Calculated properties

crystal & symmetry & system & method & remark & top optical phonon [cm⁻¹] & experimental value \\
\hline
intermetallic Pt4Au3Sn & I4/mmm & - & MACE-MPA-0 (machine-learned potential) & without LO-TO splitting & 151 & - \\
intermetallic SnNi5 & P-62m & - & r2SCAN & doubtful; without LO-TO splitting & 272 & - \\
cesium lithium bromide (CsLi2Br3) & P-4m2 & - & SevenNet-0 (machine-learned potential) & without LO-TO splitting & 316 & - \\
Pt2TiTeSe5 & Cm & - & PBEsol & without LO-TO splitting & 325 & - \\
CO2 & Pnma & under 3 GPa & r²SCAN+D3(BJ) & without LO-TO splitting & 2433 & CO2 (alpha-CO2 (cubic), Pa-3): highest zone-centre phonon 2344 cm⁻¹ (film, 65 K, infrared transmission spectroscopy) \\
Na3RuF7 & Cm & - & PBEsol & without LO-TO splitting & 587 & - \\
intermetallic Mg4PdHg2 & R-3m & - & BEEF-vdW & without LO-TO splitting & 228 & - \\
Nb7W6O30 & P3 & - & MACE-MPA-0 (machine-learned potential) & without LO-TO splitting & 810 & - \\